Calculated properties

* TaVO4 [P-421m], no spin: DFT (PBEsol) mean density of states in a window of roughly ±0.4 eV centred on E_F 0.737 states/eV per atom, energy difference E − E_FM (reference initialized as FM) 387.3 meV per V atom
* Sc2GaAlO6 [P-6m2], -3.6% biaxial strain in the (0001) plane: GW (G0W0@PBE) calculated direct band gap 5.472 eV
* MoVTa2S8 [Pmm2, #25]: PBE+D3(BJ) mean density of states in a window of roughly ±0.4 eV centred on E_F 0.540 states/eV per atom
* epsilon-TiH2 [I4/mmm, #139], ε_biax = +0.8% in the (001) plane: DFT (PBEsol) mean atomic volume 7.0 Å3/atom [expt.: unstrained TiH2 (I4/mmm): volume = 7.25 Å³/atom (diffraction)]
* TiAl [P4/nmm], +2% uniaxial strain along [110]: DFT (PBEsol) mean atomic volume 16.2 Å3/atom
* CrNa6O5 [Cmcm, #63]: DFT (r2SCAN) net magnetization 0.17 μB per atom
* GaIn2P3 [P3m1, #156], ε_biax = +1% in the (0001) plane: GFN1-xTB (tight binding) ΔE vs. the undeformed cell 1.940 meV/atom, average in-plane stress (tensile positive) 1.232 GPa
* Mg2HgS2Se [Imm2, #44]: PW91 direction-averaged hole mass m_h (harmonic mean) 0.891 m0